First-principles data

Crystal & Space group & Case & Functional & Remark & E_vac − E_VBM [eV] & experiment \\
\hline
RbAlO2 & Pna21 & (100) surface, 8.5 Å film & DFT-LDA & - & 3.49 & - \\
rock-salt lead sulfide(001) surface & - & 12.0 Å thick film & DFT-LDA & - & 4.80 & PbS (Fm-3m): ionisation energy = 5 eV (photoemission threshold) \\
2H-gallium antimonide(10-10) surface & - & 11.2 Å thick film & DFT (PBEsol) & - & 4.51 & GaSb (F-43m): ionisation energy = 4.76 eV \\
chalcostibite-type copper antimony diselenide(010) surface & - & 4.0 Å thick film & DFT (PBE) & - & 4.80 & CuSbSe2 (Pnma): ionisation energy = 4.88 eV (hydrazine solution-processed film) \\
B2NAs(010) surface & Cm & 5.6 Å thick film & DFT (PBE) & - & 5.42 & - \\
δ-gallium selenide & P63mc & nanosheet, 3-layer slab & PBE+D3(BJ) & - & 5.30 & GaSe (phase not stated): ionisation energy = 5.4 eV \\
RbZnBr3(10-10) surface & P63/mmc & 12.7 Å thick film & DFT (PBEsol) & - & 5.64 & - \\
GeAsSe & Pnna & sheet, 3 layers & PBEsol+D3(BJ) & - & 5.36 & - \\
MgPbO2 & P4mm & nanosheet, thickness 1 layer & r2SCAN+rVV10 & doubtful & 4.55 & - \\
zinc-blende gallium nitride(110) surface & - & 20.7 Å thick film & DFT (PBE) & - & 5.63 & GaN (P63mc): ionisation energy = 7.5 eV (p-type; sum of electron affinity and band gap) \\
3C-aluminum nitride(110) surface & - & 9.3 Å thick film & HSE06 hybrid DFT & - & 6.38 & AlN (P63mc): ionisation energy = 9.5 eV (air-exposed epitaxial film, unchanged after sputter and anneal, synchrotron ARUPS) \\
ordered GeS0.5Se0.5 & P21/m & nanosheet, 2-layer slab & DFT-LDA & - & 4.91 & GeS0.5Se0.5 (alloy, Pnma): ionisation energy = 5.6 eV (XPS) \\
In3P2Sb(11-20) surface & P3m1 & 6.6 Å thick film & DFT-LDA & - & 5.23 & - \\
B1 cadmium sulfide(001) surface & - & 10.8 Å thick film & DFT (PBE) & - & 5.19 & CdS (phase not stated): ionisation energy = 7.26 eV (photothreshold) \\
hafnium oxysulfide(001) surface & P213 & 11.3 Å thick film & PBE0@PBE & - & 6.20 & - \\
ordered HgS0.5Se0.5(11-20) surface & P3m1 & 6.4 Å thick film & DFT (PBEsol) & - & 5.66 & - \\
MgCd3HgTe5 & Imm2 & (100) surface, 9.4 Å film & DFT (PBE) & - & 5.28 & - \\
ordered Ge0.5Si0.5O2(010) surface & Cmmm & 6.1 Å thick film & DFT (PBE) & - & 8.09 & - \\
α-tin monoxide & P4/nmm & nanosheet, 5-layer slab & PBEsol+D3 & - & 4.25 & SnO (P4/nmm): ionisation energy = 4.65 eV (film, p-type, measured in air, photoelectron spectroscopy in air) \\
InTl2GaSe4(110) surface & P2/m & 6.8 Å thick film & DFT (PBEsol) & - & 5.49 & - \\
layered alpha-lithium aluminate(11-20) surface & - & 14.0 Å thick film & AM05 & - & 5.73 & - \\
rutile (titanium dioxide) & - & (100) facet, 13.9 Å thick film & HSE06 hybrid DFT & - & 8.60 & TiO2 (P42/mnm): ionisation energy = 8.2 eV ((110) face) \\
PbSnSe2 & - & nanosheet & DFT (PBEsol) & doubtful & 3.98 & - \\
In2AlGaSe4 & - & sheet & r2SCAN meta-GGA & - & 5.58 & - \\
stishovite (silica) & - & (110) facet, 5.9 Å thick film & DFT-LDA & - & 8.44 & SiO2 (amorphous): ionisation energy = 9.4 eV \\
C & Fd-3m & (111) surface, 10.3 Å film, hydrogen-capped & DFT (PBEsol) & - & 3.58 & - \\
Ge2STe & R3m & (11-20) surface, 6.0 Å film & DFT-LDA & - & 4.94 & - \\
Si2CGe(100) surface & Pmn21 & 8.2 Å thick film & DFT (PBEsol) & - & 4.88 & - \\
2H-WSSe & P63mc & sheet, 1 layer & r2SCAN+D3(BJ) & doubtful & 5.27 & - \\
MgZn3O4 & P3m1 & (11-20) surface, 6.5 Å film & PBEsol+D3(BJ) & - & 6.00 & - \\
ordered Ga0.5Al0.5P(11-20) surface & P3m1 & 9.6 Å thick film & r2SCAN meta-GGA & - & 5.86 & - \\
Zn2SSe & P3m1 & (11-20) surface, 3.9 Å film & DFT (PBEsol) & - & 6.15 & - \\